Computed values

At the DFT (LDA) level, InTe (P63/mmc) (on the lattice of InSe) (remark: doubtful) shows an elastic constant C44 of 16.37 GPa and an isotropic Poisson ratio (VRH) of 0.363.

According to Stillinger-Weber (force field), trigonal Cd₅HgSe₂Te₄ (P3m1, No. 156) has an elastic constant C44 of 19.54 GPa, an isotropic Poisson ratio (VRH) of 0.297, a speed of sound (longitudinal, polycrystalline) of 3.459 km/s, a transverse sound velocity v_t of the polycrystalline aggregate of 1.859 km/s and an elastic-constant Debye temperature T_D of 195.2 K.

At the MACE-MPA-0+D3(BJ) (machine-learned potential) level, tetragonal AgO₄I (I4̄2m, No. 121) shows an elastic constant C44 of 6.05 GPa and an isotropic Poisson ratio (VRH) of 0.349.

At the r2SCAN+rVV10 level, Au4NBr (P-43m) shows an elastic constant C44 of 4.18 GPa, an isotropic Poisson ratio (VRH) of 0.480, a speed of sound (longitudinal, polycrystalline) of 2.716 km/s, a transverse sound velocity v_t of the polycrystalline aggregate of 0.535 km/s and an elastic-constant Debye temperature T_D of 64.58 K.

At the MACE-MPA-0 (machine-learned potential) level, tetragonal Mg₂LiIr₃In₂ (P4̄m2, No. 115) shows an elastic constant C44 of 78.65 GPa.

According to SevenNet-l3i5 (machine-learned potential), rhombohedral Zn₂SnGeO₆ (R3, No. 146) has an elastic constant C44 of 71.86 GPa, an isotropic Poisson ratio (VRH) of 0.307, a speed of sound (longitudinal, polycrystalline) of 6.666 km/s, a transverse sound velocity v_t of the polycrystalline aggregate of 3.517 km/s and an elastic-constant Debye temperature T_D of 528.8 K.

At the SevenNet-0 (machine-learned potential) level, hexagonal Pb₃BPO₃ (P6₃/mmc, No. 194) shows an elastic constant C44 of 15.71 GPa, an isotropic Poisson ratio (VRH) of 0.345, a speed of sound (longitudinal, polycrystalline) of 3.308 km/s, a transverse sound velocity v_t of the polycrystalline aggregate of 1.609 km/s and an elastic-constant Debye temperature T_D of 203.1 K.

According to DFT-PBE, gold (Au) has an elastic constant C44 of 28.15 GPa. When it is measured, the C44 is 42 GPa (fcc, 298 K).

At the PET-OMAD-S (machine-learned potential) level, trigonal YScAlN₃ (P3m1, No. 156) shows an elastic constant C44 of 116.4 GPa, an isotropic Poisson ratio (VRH) of 0.250, a speed of sound (longitudinal, polycrystalline) of 8.396 km/s, a transverse sound velocity v_t of the polycrystalline aggregate of 4.848 km/s and an elastic-constant Debye temperature T_D of 716.1 K.

According to MACE-MPA-0 (machine-learned potential), tetrataenite (NiFe) has an elastic constant C44 of 115.0 GPa, an isotropic Poisson ratio (VRH) of 0.292, a speed of sound (longitudinal, polycrystalline) of 5.946 km/s, a transverse sound velocity v_t of the polycrystalline aggregate of 3.225 km/s and an elastic-constant Debye temperature T_D of 476.2 K. When NiFe (alloy, Fm-3m) is measured, the Debye temperature is 419 K (from elastic constants, from low-temperature single-crystal elastic constants).

According to DFT (LDA), trigonal In₂CS (P3m1, No. 156) (remark: doubtful) has an elastic constant C44 of 19.32 GPa, an isotropic Poisson ratio (VRH) of 0.319, a speed of sound (longitudinal, polycrystalline) of 4.633 km/s, a transverse sound velocity v_t of the polycrystalline aggregate of 2.389 km/s and an elastic-constant Debye temperature T_D of 292.0 K.

At the MACE-MPA-0 (machine-learned potential) level, tetragonal Fe₆CoMnNi₂ (P4mm, No. 99) shows an elastic constant C44 of 113.5 GPa, an isotropic Poisson ratio (VRH) of 0.329, a speed of sound (longitudinal, polycrystalline) of 5.320 km/s, a transverse sound velocity v_t of the polycrystalline aggregate of 2.684 km/s and an elastic-constant Debye temperature T_D of 397.1 K.